Simulation summary

optB86b-vdW gives cubic Rb2AgMnF6 (Fm-3m) a calculated band gap of 0.0 eV.
PBE+D3(BJ) predicts that monoclinic SnSSe (Cm) (-0.8% biaxial strain in the (001) plane) has a longest distance from S to its first shell of neighbours of 2.608 Å and a strain normal to the (001) plane of 0.790 %.
AM05 predicts that TiOF (R-3m) (-1% biaxial strain in the (0001) plane) has a magnetic moment of 0.3 μB per atom.
SevenNet-l3i5 (machine-learned potential) predicts that monoclinic CoNiF4 (P21/c) has a shear modulus (Hill average) of 34.90 GPa and a Young's modulus (Hill average) of 93.77 GPa.
WC gives monoclinic Zr2Ti3N5 (C2/m) (+2.4% uniaxial strain along [001]) a density of states within about 0.2 eV of the Fermi level of 0.425 states/eV per atom.
DFT (PBE) predicts that a sheet of PtAsF (+3% uniaxial strain in its plane, at right angles to a shortest lattice vector, other dimensions held) (remark: doubtful) has an electron affinity of 4.1 eV.
DFT (PBE) gives tetragonal RuFeAl2 (P4/mmm) a formation energy of -0.5 eV per atom.
PET-OMat-S (machine-learned potential) gives rhombohedral V2CO (R-3m) (remark: without LO-TO splitting) a highest zone-center phonon of 576 cm⁻¹.
DFT (PBEsol) gives NiZnPb2 (P-3m1) (remark: doubtful) a mean Fermi velocity of 8.872 10⁵ m/s.
HSE06@PBE gives cubic BaSrZrSnO6 (F-43m) (+3% uniaxial strain along [001]) a calculated band gap of 5.9 eV.
PBE+D3(BJ) gives monoclinic Sb2S3 (C2/m) (-3% biaxial strain in the (001) plane) (remark: without LO-TO splitting) a highest zone-center phonon of 325 cm⁻¹.
rSCAN gives trigonal W2S3Se (P3m1) a calculated smallest direct gap of 1.534 eV.
EAM (force field) gives hcp Zr a volume of 23 Å³ per atom. Experimentally, it has a volume of 23.28 Å³/atom (diffraction).
PBE+U gives Fe2AgF6 (P42nm) a calculated gap between filled and empty bands at the mesh's k-points, which can be wider than the band gap (0 if under 0.1 eV) of 1.67 eV.
revTPSS gives a sheet of HfSnN2Cl2 (remark: doubtful) an ionization energy of 7.0 eV.
PW91 gives cubic InWO3 (Pm-3m) (started as Pm-3m) (remark: doubtful: it includes the strain energy of another functional's geometry) a formation energy of -1.6 eV per atom.